DFT results

DFT (PBE) gives HfWN2 (P-6m2, no. 187) ((0001)-plane biaxial strain: -1.2%) a cell volume per atom of 10.8 Å3/atom.

PET-OMat-S (machine-learned potential) gives SnGeSi6 (P-42m, no. 111) (+0.75% uniaxial strain parallel to [110]) a cell volume per atom of 22.5 Å3/atom.

PBE+U gives KCrSi3O8 (P-1) a cell volume per atom of 13.2 Å3/atom.

DFT (r2SCAN) predicts that AlN (F-43m) (at 3 GPa) has a cell volume per atom of 10.3 Å3/atom. As measured, AlN (P63mc) at ambient pressure has a volume of 10.43 Å³/atom (diffraction).

vdW-DF gives Mo4SSe7 (Cm, no. 8) (P = 3 GPa) a cell volume per atom of 21.2 Å3/atom.

MACE-MPA-0 (machine-learned potential) predicts that BiNbO4 (Cmmm, no. 65) has a cell volume per atom of 14.7 Å3/atom. As measured, BiNbO4 (P-1) has a volume of 13.55 Å³/atom (diffraction).

MACE-MPA-0 (machine-learned potential) predicts that CaPbZr2O6 (Pmm2) has a cell volume per atom of 15.0 Å3/atom.

DFT (PBE) gives Sc3AlN4 (R-3m) a cell volume per atom of 10.8 Å3/atom.

DFT (PBEsol) gives MgS (P63mc, no. 186) ((11-20)-plane biaxial strain: -0.75%) a cell volume per atom of 22.4 Å3/atom. In experiments on unstrained MgS (Fm-3m), the volume is 17.61 Å³/atom (diffraction).

SevenNet-l3i5 (machine-learned potential) gives LiF (F-43m) (at 6 GPa) a cell volume per atom of 9.5 Å3/atom. As measured, LiF (Fm-3m) at ambient pressure has a volume of 8.17 Å³/atom (diffraction).

DFT (r2SCAN) predicts that WMoAl10 (P312, no. 149) (P = 8 GPa) has a cell volume per atom of 14.3 Å3/atom.

DFT (LDA) gives MnP-type IrSi (Pnma) a cell volume per atom of 13.8 Å3/atom. In experiments on it, the volume is 13.99 Å³/atom (diffraction).

PET-OMat-S+D3(BJ) (machine-learned potential) gives Ga8TeSe7 (P3m1, no. 156) (+1.5% uniaxial strain parallel to [11-20]) a cell volume per atom of 25.4 Å3/atom.

MEAM (force field) gives Si3C (P3m1, no. 156) (P = 3 GPa) (remark: doubtful: it relaxed to a cell whose proportions differ from the given one's by over 8%) a cell volume per atom of 14.7 Å3/atom.

DFT (PBEsol) gives YScAl2N4 (Pmm2) (-4.5% uniaxial strain along [100]) a cell volume per atom of 10.4 Å3/atom.

DFT (PBE) predicts that Cu2SnGeO4 (P-3m1, no. 164) has a cell volume per atom of 14.5 Å3/atom.

SevenNet-l3i5 (machine-learned potential) predicts that HfGe2TiO8 (Cmmm, no. 65) has a cell volume per atom of 10.7 Å3/atom.

DFT (PBEsol) gives L10 NiZn a cell volume per atom of 11.5 Å3/atom. Experiment gives it a volume of 12.19 Å³/atom (diffraction).

GFN1-xTB (tight binding) gives W3MoS8 (P-6m2, no. 187) ((0001)-plane biaxial strain: +1.5%) a cell volume per atom of 17.6 Å3/atom.

DFT (PBEsol) gives VCoSi2 (P4/mmm) a cell volume per atom of 11.4 Å3/atom.

PBE+D3 gives Al4PSb3 (Pmm2) (-1% biaxial strain in the (001) plane) a cell volume per atom of 26.9 Å3/atom.

DFT (PBEsol) gives Pb3CdSeTe3 (Pmmm, no. 47) (-3.6% uniaxial strain parallel to [010]) a cell volume per atom of 29.6 Å3/atom.

DFT (PBE) gives CsYCdSe3 (Cmcm) a cell volume per atom of 32.9 Å3/atom. In the lab, it shows a volume of 30.91 Å³/atom (153 K, diffraction).

RPBE predicts that Cd3GaN (Pm-3m, no. 221) has a cell volume per atom of 20.5 Å3/atom.